Calculated properties

sX-LDA run on TaAlSi in Pmn2_1, no. 31, SL with (m, n) = (2, 2) finished: calculated energy band gap = 0.00 eV
DFT-HSE06 run on PdCuIn2Bi in P3m1, no. 156 (remark: doubtful: it includes the strain energy of another functional's geometry) finished: formation energy from the elements = -0.22 eV/atom
DFT-r2SCAN run on LiYbAg2Sb2 in P-3m1, no. 164 (remark: doubtful) finished: formation energy from the elements = -0.57 eV/atom
DFT-PBEsol run on UOTe in P4/nmm finished: volume per atom = 19.1 Å³ per atom [lab value: volume = 20.12 Å³/atom (diffraction)]
DFT-r2SCAN run on Au3GaTe2Se2 in Cm, no. 8, SL with (m, n) = (2, 2) finished: density of electronic states g(E) within roughly 0.4 eV on either side of the Fermi level = 0.496 states/eV per atom
MS-B86bl run on EuGe2-type BaSi2 finished: density of electronic states g(E) within roughly 0.4 eV on either side of the Fermi level = 0.293 states/eV per atom
PET-OMat-S (machine-learned potential) run on ordered Cu2GeTe0.5S0.5Se2 in Cm, no. 8, SL with (m, n) = (1, 1) finished: θD from the mean sound velocity = 246.1 K
DFT (LDA) run on InSnBi in P3m1, no. 156 finished: formation energy from the elements = 0.06 eV/atom
PET-OMat-S (machine-learned potential) run on Ag2SiSTe2 in Cmc2_1, no. 36 finished: volume per atom = 27.5 Å³ per atom
DFT (LDA) run on Ge2InGaBi2Se2 in P3m1, 1 + 1 superlattice (remark: doubtful: it includes the strain energy of another functional's geometry) finished: formation energy from the elements = -0.14 eV/atom
DFT-PBEsol run on IrNi4 in I4/m, no. 87 finished: formation energy from the elements = 0.01 eV/atom
DFT-r2SCAN run on BaZnBiH in P3m1, no. 156 finished: conduction-band effective mass = 0.06 m_0
DFT-HSE06 run on CaMgSbH in P-6m2, no. 187 finished: crystallographic density Dx = 3.747 g cm⁻³, average distance from each atom to its closest neighbor = 2.446 Å, lattice parameter a = 4.669 Å, c = 4.394 Å, average distance between each Mg atom and its closest neighbour = 2.197 Å
DFT-r2SCAN run on NbIrCo2 in Ama2, no. 40 finished: net spin moment = 0.46 μ_B/atom
DFT-HSE06 run on Mn4Fe2Pb3Ge3 in Pmma, no. 51, SL with (m, n) = (2, 2) (remark: doubtful: it includes the strain energy of another functional's geometry) finished: formation energy from the elements = 0.33 eV/atom
PET-OMat-S (machine-learned potential) run on CoPt2Al2 in Imm2 finished: volume per atom = 14.1 Å³ per atom
WC run on MnPdAl2 in P4/mmm finished: density of electronic states g(E) within roughly 0.4 eV on either side of the Fermi level = 0.475 states/eV per atom, spin polarization ratio near the Fermi energy = -37.05 %, max. atomic spin moment ms = 2.179 Bohr magnetons
WC run on Zr6MnInBi in P-6 (remark: doubtful: it includes the strain energy of another functional's geometry) finished: formation energy from the elements = -0.28 eV/atom
DFT-HSE06 run on ordered KAl0.5In0.5Sb in P2_1/m, no. 11, SL with (m, n) = (4, 4) finished: volume per atom = 34.9 Å³ per atom
PET-OMAD-S (machine-learned potential) run on ordered MgAu2Al0.5Ga0.5 in P-6m2, no. 187, SL with (m, n) = (2, 2) finished: GH = 39.51 GPa, VRH-averaged elastic modulus E = 105.1 GPa, Poisson's ratio (Hill) = 0.330, polycrystalline longitudinal sound velocity = 3.771 km s⁻¹, aggregate shear-wave velocity VS = 1.900 km s⁻¹, θD from the mean sound velocity = 243.4 K
SevenNet-0 (machine-learned potential) run on ordered Ti2Al0.5Ga0.5O in P-3m1, no. 164, SL with (m, n) = (2, 2) finished: bulk elastic modulus = 135 GPa
DFT-HSE06 run on ordered Hf0.5Zr0.5Nb2N in P4mm, no. 99, SL with (m, n) = (1, 1) finished: formation energy from the elements = -0.87 eV/atom
DFT-PBEsol run on NbCd3 in Pm-3m, no. 221 finished: density of electronic states g(E) within roughly 0.4 eV on either side of the Fermi level = 0.469 states/eV per atom
DFT-PBEsol run on NdPt2Ge2 in I4/mmm finished: density of electronic states g(E) within roughly 0.4 eV on either side of the Fermi level = 1.865 states/eV per atom, spin polarization ratio near the Fermi energy = 62.42 %, max. atomic spin moment ms = 3.096 Bohr magnetons
DFT-HSE06 run on MnSeTe, two-dimensional structure, double layer, interlayer rotation 180°, Se–Se eclipsed across the interface finished: density of electronic states g(E) within roughly 0.2 eV on either side of the Fermi level = 0.263 states/eV per atom, spin polarization ratio near the Fermi energy = 75.52 %, max. atomic spin moment ms = 3.910 Bohr magnetons
SevenNet-0 (machine-learned potential) run on HfFeAg4 in F-43m, no. 216 finished: GH = 28.29 GPa, VRH-averaged elastic modulus E = 79.35 GPa, C11 = 169.5 GPa, C12 = 118.4 GPa, C44 = 30.30 GPa, maximum zone-centre vibrational frequency of the computational cell = 339.6 cm^-1
DFT-r2SCAN run on CoCuAuNi2 in P4mm, no. 99, SL with (m, n) = (1, 1) finished: volume per atom = 12.2 Å³ per atom
r²SCANh run on hexagonal Gd2O3 in P-3m1, no. 164 finished: net spin moment = 2.80 μ_B/atom
MACE-MPA-0 (machine-learned potential) run on Ti4Ni3Pt3 in Amm2, 1 + 1 superlattice finished: bulk elastic modulus = 150 GPa
PET-OMAD-S (machine-learned potential) run on W6SnPb in F4132, 2 + 2 superlattice finished: formation energy from the elements = 0.57 eV/atom
DFT-r2SCAN run on InAg3Sb in Pmmn, no. 59 finished: formation energy from the elements = 0.03 eV/atom
TM run on ordered W0.5Mo0.5Rh in P4/mmm, no. 123 finished: density of electronic states g(E) within roughly 0.4 eV on either side of the Fermi level = 0.594 states/eV per atom